Calculated properties

Calculations on Zn4S2TeSe [P2221] (2 + 2 superlattice) with PET-OMat-S (machine-learned potential) yield a formation energy of -0.7 eV per atom.
With GGA-PBEsol, we obtain for Ru1 V5 [#65] a formation energy of -0.2 eV per atom.
With r²SCAN, we obtain for Ba1 H1 In1 Sn1 [#156] a formation energy of -0.6 eV per atom.
With r2SCAN-L, we obtain for ordered ReAl0.5Ga0.5Si [#99] (superlattice with 1/1 periodicity) a formation energy of -0.4 eV per atom.
With GGA-PBEsol, we obtain for Cl6 Cu1 In1 K1 Rb1 [#216] (superlattice with 1/1 periodicity) a formation energy of -1.4 eV per atom.
With GGA-PBEsol, we obtain for C1 Cr1 Mo1 N1 [#164] a formation energy of -0.4 eV per atom.
Calculations on Co1 Ir1 Mo2 [#139] with r²SCAN yield a formation energy of -0.1 eV per atom.
Measurements on TiAg (P4/nmm) find a formation enthalpy of -3.199 kJ/mol, or -0.01658 eV/atom (powder, direct synthesis calorimetry). Calculations on γ-CuTi-type TiAg with GGA-PBEsol yield a formation energy of -0.1 eV per atom.
Calculations on Cr1 Cu6 Hf1 [#123] (superlattice with 1/1 periodicity) with GGA-PBEsol yield a formation energy of 0.2 eV per atom.
With HSE, we obtain for Au1 Cs1 S2 [#127] a formation energy of -0.6 eV per atom.
With GGA-PBEsol, we obtain for Bi2 Co1 La1 [#129] a formation energy of -0.5 eV per atom.
With r²SCAN, we obtain for Al3 Si3 Ta4 [#10] (superlattice with 1/1 periodicity) a formation energy of -0.3 eV per atom.
Calculations on LaZrScSi [C2/m] (2 + 2 superlattice) with PET-MAD-S 1.6 (machine-learned potential) yield a formation energy of -0.5 eV per atom.
As measured, In1 Pd3 (I4/mmm) has a formation enthalpy of -212.6 kJ/mol (powder, 320 K, liquid-tin solution calorimetry). Calculations on In1 Pd3 [#221] with DFT-LDA (remark: doubtful: it includes the strain energy of another functional's geometry) yield a formation energy of -0.4 eV per atom.
With HSE, we obtain for Ag1 Co2 Cu1 Ti2 W2 [#6] (superlattice with 2/2 periodicity) (remark: doubtful: it includes the strain energy of another functional's geometry) a formation energy of 0.3 eV per atom.
With HSE, we obtain for Ag1 Cd2 In2 Na1 S6 [#6] (superlattice with 1/1 periodicity) a formation energy of -0.7 eV per atom.
Calculations on Cu5 In1 [#164] with DFT-LDA (remark: doubtful: it includes the strain energy of another functional's geometry) yield a formation energy of 0.3 eV per atom.
With SCAN, we obtain for Ge3 Si1 Ta1 Zr1 [#25] (superlattice with 1/1 periodicity) (remark: doubtful: it includes the strain energy of another functional's geometry) a formation energy of -0.3 eV per atom.
With SG4, we obtain for AgCuCdSnSe2S2 [C2] (1 + 1 superlattice) (remark: doubtful: it includes the strain energy of another functional's geometry) a formation energy of -0.3 eV per atom.
Calculations on Cr1 Fe1 Pt6 [#51] (superlattice with 2/2 periodicity) with WC (remark: doubtful: it includes the strain energy of another functional's geometry) yield a formation energy of -0.2 eV per atom.
Calculations on Cd3 Tl3 Zr1 [#160] (superlattice with 2/2 periodicity) with r2SCAN-L (remark: doubtful: it includes the strain energy of another functional's geometry) yield a formation energy of 0.0 eV per atom.
With GGA-PBEsol, we obtain for Hg5ZnSeSTe4 [P3m1] (1 + 1 superlattice) a formation energy of -0.2 eV per atom.
With GGA-PBEsol, we obtain for Co1 Ge4 La2 Pd1 Si2 [#99] (superlattice with 2/2 periodicity) a formation energy of -0.7 eV per atom.
Calculations on PbSnTeSe [Cm] with rev-vdW-DF2 yield a formation energy of -0.4 eV per atom.